First-principles data

Mg4 S4 Te1 Zn1 in Cm by r²SCAN → calculated band gap Eg 1.85 eV
BaLaAu4 in I-4m2, (100) surface, 8.4 Å film by HSE06 → calculated band gap Eg 0.00 eV
Cs2PdHgCl6 in I4/mmm, (100) surface, 11.1 Å film by HSE03 → calculated band gap Eg 2.46 eV
CaSnO3 in Cmcm, (110) surface, 9.0 Å film by optB86b-vdW → calculated band gap Eg 1.69 eV [measured: bulk CaSnO3 (Pnma): band gap = 4.4 eV (powder, diffuse reflectance)]
ordered Hf0.5Zr0.5Si in Pmc21 by r²SCAN → calculated band gap Eg 0.00 eV
TaWS2Se2 in Cm, sheet, 1 layer by rVV10 → calculated band gap Eg 0.00 eV
F6 Pb1 Zn1 in R-3 by PBEsol → calculated band gap Eg 1.94 eV
Ni5 Pt3 Sn8 in C2/m by HSE06 → calculated band gap Eg 0.00 eV
Ir2 Rh1 Sc4 in R-3m, (0001) face, d_slab = 21.9 Å by PBEsol → calculated band gap Eg 0.00 eV
Cd4 Hg1 Se1 Te4 in Imm2 by HSE06 → calculated band gap Eg 1.00 eV
YScAgZn in F-43m by TASK → calculated band gap Eg 0.00 eV
Co6 Fe6 Mn1 Ni1 in Amm2 by PBEsol → calculated band gap Eg 0.00 eV
Ga1 Ti3 in Pmmn by r2SCAN+rVV10 → calculated band gap Eg 0.00 eV
Cd1 Pb4 Te5, thin film exposing the (100) face, ~8 Å thick ({322} of the parent cubic lattice), outermost Te replaced by S by PBEsol+D3(BJ) → calculated band gap Eg 0.48 eV
Pt2 S2 Se4 Zr1 in Cm, 2D form, 4 ML by HSE06+D3 → calculated band gap Eg 1.29 eV
NiPd3Pt4Sn4 in Cm by LDA → calculated band gap Eg 0.00 eV
ordered CdS0.4Se0.6 in Cm by BLYP+D3 → calculated band gap Eg 0.75 eV
N1 Pt1 Zr3 in Cmcm by HSE06 → calculated band gap Eg 0.00 eV
NiYb in Pnma, (010) surface, 11.7 Å film by BEEF-vdW (remark: 4f levels left out) → calculated band gap Eg 0.00 eV
Cd2 Hg3 S3 Se2 in Imm2, (010) face, d_slab = 6.3 Å by HSE06 → calculated band gap Eg 1.64 eV
InGaSSe in Pmn21, (100) surface, 11.7 Å film by HSEsol → calculated band gap Eg 1.98 eV
Al4 As3 In1 Sb2 in Imm2, (010) face, d_slab = 4.2 Å by HSE06 → calculated band gap Eg 2.04 eV
ScZr2In3 in Cmmm, (100) surface, 4.4 Å film by HSE06 → calculated band gap Eg 0.00 eV
Ag1 Pd1 Sc1 in Cmcm, (001) face, d_slab = 10.7 Å by r²SCAN → calculated band gap Eg 0.00 eV